Simulation summary

## HfZr3Ta2Nb2Ge4 (space group C2)
HSE06 results
cell volume per atom: 18.4 Å³/atom

## SrCa4CdSe6 (space group C2/m)
r2SCAN results
cell volume per atom: 26.4 Å³/atom

## GaAl4N2P3 (space group I-4m2), (001) biaxial strain, ε = -1.2%
PET-OMat-S (machine-learned potential) results
cell volume per atom: 15.9 Å³/atom

## Hf3NbCN2 (space group I4mm)
r2SCAN+rVV10 results
cell volume per atom: 13.1 Å³/atom

## BaSrAg2S2Se (space group Cm)
PET-OMat-S (machine-learned potential) results
cell volume per atom: 27.6 Å³/atom

## TaVN2 (space group P-6)
r2SCAN+SOC results
cell volume per atom: 10.4 Å³/atom

## TiAl3-type TaPd3
CHGNet 0.3.0 (machine-learned potential) results
cell volume per atom: 15.6 Å³/atom
experiment: volume = 15.01 Å³/atom (diffraction)

## RbCrSe2 (space group R3m)
PBEsol results
cell volume per atom: 25.7 Å³/atom

## BeZnGe2As4 (space group I-42m)
HSE06 results
cell volume per atom: 21.1 Å³/atom

## Ti10CdIn (space group C2/m), uniaxially strained by -2% along [100]
HSE12 results
cell volume per atom: 17.6 Å³/atom

## Cd2HgS2Te (space group P3m1)
BEEF-vdW results
cell volume per atom: 30.4 Å³/atom

## NbCo2Pt (space group Fm-3m)
HSE03 results
cell volume per atom: 14.2 Å³/atom

## CeSnO4 (space group P4/mmm), -4.5% biaxial strain in the (001) plane
HSE06 results
cell volume per atom: 11.2 Å³/atom

## Ag4Sn2S2Te3Se (space group P1)
r2SCAN results
cell volume per atom: 29.3 Å³/atom

## B2NP (space group I-42d)
r2SCAN results
cell volume per atom: 8.6 Å³/atom

## ZrIn2Al (space group I-4m2)
r2SCAN-L results
cell volume per atom: 20.9 Å³/atom

## Ag2SbTe (space group P-6m2)
PBEsol results
cell volume per atom: 23.5 Å³/atom

## orthorhombic nickel monosilicide (space group Pnma), uniaxially strained by -2% along [001]
r2SCAN results
cell volume per atom: 11.8 Å³/atom
experiment: unstrained NiSi (Pnma): volume = 12.15 Å³/atom (diffraction)

## AlGaSb2 (space group P3m1), superlattice period 3 + 3
LDA results
cell volume per atom: 28.1 Å³/atom

## Co2Si (dicobalt silicide) (space group P-62m)
PBEsol results
cell volume per atom: 10.9 Å³/atom
experiment: Co2Si (Pnma): volume = 10.89 Å³/atom (diffraction)

## Ga2Al3P3As2 (space group Imm2)
PET-OMAD-S (machine-learned potential) results
cell volume per atom: 21.3 Å³/atom

## Hf2Si (dihafnium silicide) (space group I4/mcm), uniaxially strained by +1% along [110]
TM results
cell volume per atom: 18.3 Å³/atom

## CaB2C2 (space group I4/mcm)
PET-OMAD-S (machine-learned potential) results
cell volume per atom: 10.3 Å³/atom

## Ga2Te5 (digallium pentatelluride) (space group I4/m)
PET-MAD-S 1.6 (machine-learned potential) results
cell volume per atom: 32.4 Å³/atom